compound; space group; system; method; result; experimental value
tetragonal EuCu5Ni4Sn4; I4/mcm; -; PBE+U; "a 8.581 Å; cell parameter along the c axis 12.44 Å"; -
rhombohedral VNbCB; R3m; uniaxial strain ∥ [0001]: +1%; GGA-PBE; "a 3.102 Å; cell parameter along the c axis 15.34 Å; ρ_calc 6.495 g/cm³; average nearest-neighbour interatomic distance 2.166 Å; shortest center-to-vertex distance in the C coordination polyhedron 2.135 Å; longest C–neighbour distance in the first coordination sphere 2.218 Å"; -
orthorhombic Cu3TaAs2I2; Cmm2; -; GGA-PBEsol; "a 8.085 Å; length of lattice vector b 8.180 Å; cell parameter along the c axis 5.827 Å; ρ_calc 6.680 g/cm³; average nearest-neighbour interatomic distance 2.453 Å; shortest center-to-vertex distance in the As coordination polyhedron 2.377 Å"; -
trigonal WMo3Se2Te6; P3m1; uniaxial strain ∥ [0001]: +0.75%; rVV10; "a 3.533 Å; cell parameter along the c axis 28.18 Å; ρ_calc 7.607 g/cm³; average nearest-neighbour interatomic distance 2.706 Å; shortest center-to-vertex distance in the W coordination polyhedron 2.606 Å; longest W–neighbour distance in the first coordination sphere 2.765 Å"; -
Ge2SbGaTe5; P3m1; -; rev-vdW-DF2; "a 4.195 Å; cell parameter along the c axis 16.77 Å; ρ_calc 6.336 g/cm³; average nearest-neighbour interatomic distance 2.928 Å"; -
rhombohedral Pb4MnAs3O13; R3m; -; PBE+U; "a 7.264 Å; cell parameter along the c axis 17.79 Å"; -
rhombohedral Cs3RbClI3; R-3m; -; GGA-PBEsol; "a 12.35 Å; cell parameter along the c axis 7.688 Å; ρ_calc 4.420 g/cm³; average nearest-neighbour interatomic distance 3.787 Å; shortest center-to-vertex distance in the Cl coordination polyhedron 3.787 Å; longest Cl–neighbour distance in the first coordination sphere 3.844 Å"; -
monoclinic ordered NiCl1.5Br0.5; C2/m; biaxial ε_∥ = +1%, (001) plane; rev-vdW-DF2; "a 12.22 Å; length of lattice vector b 7.064 Å; cell parameter along the c axis 6.085 Å; ρ_calc 4.038 g/cm³; average nearest-neighbour interatomic distance 2.418 Å; shortest center-to-vertex distance in the Ni coordination polyhedron 2.395 Å"; -
tetragonal LuSi2TaO8; I-4; biaxial ε_∥ = +2.4%, (001) plane; GGA-PBE; "a 4.857 Å; cell parameter along the c axis 10.38 Å; ρ_calc 7.325 g/cm³; average nearest-neighbour interatomic distance 1.766 Å; shortest center-to-vertex distance in the O coordination polyhedron 1.679 Å; longest O–neighbour distance in the first coordination sphere 1.687 Å"; -
trigonal NbW2MoS8; P3m1; biaxial ε_∥ = -0.5%, (0001) plane; r²SCAN+D3(BJ); "a 3.192 Å; cell parameter along the c axis 24.61 Å; ρ_calc 6.217 g/cm³; average nearest-neighbour interatomic distance 2.416 Å; shortest center-to-vertex distance in the W coordination polyhedron 2.409 Å; longest W–neighbour distance in the first coordination sphere 2.410 Å"; -
monoclinic Al2GeSiO7; Cm; -; GGA-PBE; "a 6.431 Å; length of lattice vector b 7.890 Å; cell parameter along the c axis 4.969 Å; ρ_calc 3.734 g/cm³; average nearest-neighbour interatomic distance 1.714 Å; conventional-cell β 109.8 °"; -
TbNi4As12; Im-3; -; GGA-PBE; a 8.491 Å; -
TiNbN2; P4/mmm; -0.5% uniaxial strain along [110]; GGA-PBE; "a 3.063 Å; cell parameter along the c axis 4.338 Å; ρ_calc 6.887 g/cm³; average nearest-neighbour interatomic distance 2.160 Å; shortest center-to-vertex distance in the Ti coordination polyhedron 2.160 Å; longest Ti–neighbour distance in the first coordination sphere 2.172 Å"; -
TiMoN2; P3m1; -1% biaxial strain in the (0001) plane; GGA-PBE; "a 2.847 Å; cell parameter along the c axis 11.17 Å; ρ_calc 7.276 g/cm³; average nearest-neighbour interatomic distance 2.137 Å; shortest center-to-vertex distance in the Ti coordination polyhedron 2.115 Å; longest Ti–neighbour distance in the first coordination sphere 2.172 Å"; -
trigonal SiC (carborundum); P3m1; -; GGA-PBE; "a 2.988 Å; cell parameter along the c axis 16.61 Å; ρ_calc 3.109 g/cm³; average nearest-neighbour interatomic distance 1.847 Å; d_min(Si–any atom) 1.839 Å"; SiC (4H, P63mc): density 3.2 g/cm³
heazlewoodite (trinickel disulphide); -; biaxial ε_∥ = +3%, (0001) plane; GGA-PBE; "a 5.895 Å; cell parameter along the c axis 7.006 Å; ρ_calc 5.676 g/cm³; average nearest-neighbour interatomic distance 2.281 Å; shortest center-to-vertex distance in the Ni coordination polyhedron 2.281 Å; longest Ni–neighbour distance in the first coordination sphere 2.593 Å"; "unstrained Ni3S2 (heazelwoodite, rhombohedral, R32): a = 5.746, c = 7.134 Å; unstrained Ni3S2 (rhombohedral, R32): density 5.867 g/cm³ (300 K)"
Al3B5As8; Pm; at 3 GPa; PBE+D3(BJ); "a 6.104 Å; length of lattice vector b 3.253 Å; cell parameter along the c axis 12.65 Å; ρ_calc 4.882 g/cm³; average nearest-neighbour interatomic distance 2.060 Å; shortest center-to-vertex distance in the As coordination polyhedron 1.996 Å"; -
Cu2HgGeTe4; I-42m; at 4 GPa; GGA-PBEsol; "a 6.030 Å; cell parameter along the c axis 11.63 Å; ρ_calc 7.150 g/cm³; average nearest-neighbour interatomic distance 2.539 Å; average Hg-site bond length (4 nearest neighbors) 2.767 Å"; Cu2HgGeTe4 (tetragonal, I-42m) at ambient pressure: a = 6.129 Å, density 6.743 g/cm³ (calculated from X-ray cell)
orthorhombic ordered Ge0.8Si0.2; Imma; biaxial ε_∥ = +3%, (001) plane; GGA-PBEsol; "a 4.098 Å; length of lattice vector b 4.100 Å; cell parameter along the c axis 27.32 Å; ρ_calc 4.611 g/cm³; average nearest-neighbour interatomic distance 2.456 Å; shortest center-to-vertex distance in the Si coordination polyhedron 2.411 Å"; -
rhombohedral Zr2CN; R-3m; biaxial ε_∥ = +1%, (0001) plane; GGA-PBEsol; "a 3.296 Å; cell parameter along the c axis 15.90 Å; ρ_calc 6.942 g/cm³; average nearest-neighbour interatomic distance 2.316 Å; shortest center-to-vertex distance in the N coordination polyhedron 2.324 Å; longest N–neighbour distance in the first coordination sphere 2.324 Å"; -
body-centered cubic elemental rubidium; -; -; GGA-PBEsol; "a 5.573 Å; ρ_calc 1.640 g/cm³; average nearest-neighbour interatomic distance 4.826 Å"; a = 5.7 Å (bcc, A2, 273 K), density 1.53 g/cm³ (bc cubic, 293 K)
orthorhombic Rb2EuTa2O7; Cmcm; -; PBE+U; "a 22.91 Å; length of lattice vector b 5.708 Å; cell parameter along the c axis 5.706 Å"; -
B2 NiAl; Pm-3m; +1% uniaxial strain along [111]; GGA-PBE; "a 2.898 Å; ρ_calc 5.846 g/cm³; average nearest-neighbour interatomic distance 2.503 Å; shortest center-to-vertex distance in the Al coordination polyhedron 2.503 Å; longest Al–neighbour distance in the first coordination sphere 2.530 Å; mean lateral strain ε_lat -0.192 %"; "unstrained NiAl (β, cP2, Pm-3m): a = 2.89 Å; unstrained NiAl (Pm-3m): density 5.9 g/cm³ (298 K)"
hexagonal ordered Zr0.5Ti0.5As; P-6m2; 27% unlike-species pairs, P-6m2 ordering; GGA-PBEsol; "a 3.699 Å; cell parameter along the c axis 12.39 Å; ρ_calc 6.538 g/cm³; average nearest-neighbour interatomic distance 2.593 Å"; -
marcasite-type ruthenium diarsenide; Pnnm; P = 8 GPa; GGA-PBEsol; "a 5.370 Å; length of lattice vector b 6.096 Å; cell parameter along the c axis 2.910 Å; ρ_calc 8.750 g/cm³; average nearest-neighbour interatomic distance 2.401 Å; shortest center-to-vertex distance in the Ru coordination polyhedron 2.401 Å"; "RuAs2 (Pnnm): a = 5.41, b = 6.17 Å (on the paper's own axes); RuAs2 (loellingite, Pnnm) at ambient pressure: density 8.364 g/cm³ (298 K)"
trigonal InScMn2O6; P-3m1; non-spin-polarized; GGA-PBEsol; "a 3.190 Å; cell parameter along the c axis 12.15 Å; ρ_calc 5.667 g/cm³; average nearest-neighbour interatomic distance 1.950 Å"; -
orthorhombic Hf3CoRu2B3; Amm2; biaxial ε_∥ = +1%, (100) plane; GGA-PBEsol; "a 3.168 Å; length of lattice vector b 11.18 Å; cell parameter along the c axis 6.330 Å; ρ_calc 12.29 g/cm³; average nearest-neighbour interatomic distance 2.348 Å; shortest center-to-vertex distance in the Hf coordination polyhedron 2.488 Å"; -
mullite-type Bi2Al4O9; -; -; GGA-PBE; "a 7.799 Å; length of lattice vector b 8.242 Å; cell parameter along the c axis 5.766 Å; ρ_calc 6.002 g/cm³; average nearest-neighbour interatomic distance 1.871 Å; shortest center-to-vertex distance in the Bi coordination polyhedron 2.176 Å"; a = 7.712, b = 8.112, c = 5.708 Å (diffraction, on the paper's own axes), density 6220 kg/m³, or 6.22 g/cm³
KNaI2; R-3m; -; GGA-PBEsol; "a 4.714 Å; cell parameter along the c axis 23.40 Å; ρ_calc 3.495 g/cm³; average nearest-neighbour interatomic distance 3.296 Å; shortest center-to-vertex distance in the Na coordination polyhedron 3.241 Å; longest Na–neighbour distance in the first coordination sphere 3.241 Å"; -
tetragonal Cd5S2SeTe2; I-4m2; uniaxial strain ∥ [001]: -2.4%; GGA-PBE; "a 4.489 Å; cell parameter along the c axis 30.34 Å; ρ_calc 5.218 g/cm³; average nearest-neighbour interatomic distance 2.683 Å; shortest center-to-vertex distance in the Te coordination polyhedron 2.829 Å; longest Te–neighbour distance in the first coordination sphere 2.829 Å"; -
Sr2CoWO6; P21/c; -; PBE+U; "a 5.680 Å; length of lattice vector b 5.683 Å; cell parameter along the c axis 9.836 Å; conventional-cell β 125.2 °"; a = 5.613 Å (2 K, neutron powder diffraction, on the paper's own axes)
h-boron nitride; P6_3/mmc; biaxial ε_∥ = +1.5%, (0001) plane; rev-vdW-DF2; "a 2.548 Å; cell parameter along the c axis 6.564 Å; ρ_calc 2.234 g/cm³; average nearest-neighbour interatomic distance 1.471 Å; shortest center-to-vertex distance in the B coordination polyhedron 1.471 Å; longest B–neighbour distance in the first coordination sphere 1.471 Å"; "unstrained BN (hexagonal, P63/mmc): density 2.27 g/cm³ (ceramic, sintered); unstrained BN (hexagonal, graphite type, P63/mmc): a = 2.51, c = 6.69 Å (298 K)"